GGA-PBE gives LuScTa$_2$O$_8$ (space group #3) (+2.25% [001] uniaxial strain, lateral dimensions fixed) a mean distance to the nearest neighbour of 1.990 Å, a shortest distance from Lu to its first shell of neighbours of 2.203 Å and a longest distance from Lu to its first shell of neighbours of 2.300 Å.

GGA-PBE gives a two-dimensional (2D) nanosheet of Pt$_3$GeSe$_4$ (remark: doubtful) an ionization potential of 5.5 eV.

HSE06@PBE predicts that ZrSi$_3$O$_8$ (space group #160) (under 1 GPa pressure) has a theoretical smallest direct gap of 6.136 eV.

GGA-PBE predicts that LiZn$_2$InSe$_4$ (space group #121) has a volume of 25 Å³ per atom.

GGA-PBEsol predicts that Cd$_2$Cl$_3$Br (space group #187) (remark: doubtful) has a mean electronic relative permittivity of 3.764.

LDA gives Ga$_8$P$_3$As$_2$Sb$_3$ (space group #6) (biaxial ε$_∥$ = -1.2%, (100) plane) a volume of 23 Å³ per atom.

optB88-vdW gives a sheet of SnSSe a theoretical band gap of 0.9 eV.

PET-MAD-S 1.6 (machine-learned potential) gives Zn$_2$HfSnN$_4$ (space group #7) (+0.75% [010] uniaxial strain) an energy relative to the unstrained cell of 0.354 meV/atom and a uniaxial stress, positive in tension of 1.165 GPa.

GGA-PBE gives LaZn$_2$B (space group #180) (constrained to the LaPt$_2$B lattice) a mean distance to the nearest neighbour of 2.357 Å and a mean distance from the Zn site to its 2 nearest neighbours of 2.114 Å.

HSE06@PBE predicts that a two-dimensional (2D) nanosheet of WMoTe$_4$ (biaxially strained in plane by +2.4%) has a theoretical band gap of 1.5 eV.

LAK gives Al$_2$Te$_3$ (space group #146) a theoretical band gap of 1.2 eV. Experimentally, Al2Te3 (hexagonal, P63mc) has a band gap of 2.3 eV.

GGA-PBE gives Ti$_2$GeO$_3$ (space group #187) a density of states within about 0.2 eV of the Fermi level of 0.661 states/eV per atom.

LDA predicts that a two-dimensional (2D) nanosheet of HfSSe (ε$_{xx}$ = +1.6%, other strain components zero, x ∥ shortest lattice vector) has an ionization potential of 6.0 eV.

LDA gives β-BiI a mean electron effective mass of 0.13 electron masses. As measured, it has an electron mass of 0.15 m_e (2.6e+18 carriers per cm³, in the basal plane, Shubnikov-de Haas cyclotron mass).

PBE+D3 gives LiZnB$_2$ (space group #187) (under 6 GPa pressure) a volume of 10 Å³ per atom.

GW (G0W0 from PBEsol) predicts that cubic InP (space group #216) (biaxial ε$_∥$ = -2%, (001) plane) has a theoretical band gap of 1.2 eV. Experimentally, unstrained InP (cubic, F-43m) has a band gap of 1.34 eV (293 K).